Calculations on In2SbTe (#123) with r²SCAN yield a fraction of incident solar radiation absorbed by a flat surface of 39 %, a negative of the ratio of the real to the imaginary part of the permittivity at 633 nm of 0.00, a reflectance (633 nm) of 58 % and a T_vis (daylight, 10 nm thick film) of 14 %.

With r2SCAN+rVV10, we obtain for ZnI2 (#21) a magnetic moment per atom of 0.0 μB per atom.

Calculations on KVBr6 (#205) with r2SCAN+rVV10 yield a magnetic moment per atom of 0.0 μB per atom.

With r²SCAN, we obtain for cubic ZnSe an effective hole mass m_h* along the direction of largest mass of 0.669 m_0 and a vertical energy spacing from the valence band edge to the next band below of 0.00 eV. When it is measured, the hole mass is 0.6 m_e (zincblende).

With r²SCAN, we obtain for ZrAs2 (#139) a magnetic moment per atom of 0.0 μB per atom.

Calculations on CaZrPt (#216) (wavelength: 633, thickness: 10) with GGA-PBEsol yield a lowest plasma energy E_p over electric-field directions of 4.10 eV, a reflectance (633 nm) of 61 %, a negative of the ratio of the real to the imaginary part of the permittivity at 633 nm of 0.53, a lightness in CIE L*a*b* colour space of 78, an a* (CIE 1976 L*a*b*) of 3 and a CIE 1976 colour parameter b* of 23.

Calculations on Tl3AgTe2 (#14) with r2SCAN+rVV10 yield a mean atomic volume of 31 Å3/atom. When it is measured, the volume is 30.15 Å³/atom (diffraction).

Calculations on RbK2TbCl6 (R3) with r²SCAN yield a G of 6 GPa and an elastic modulus of 16 GPa.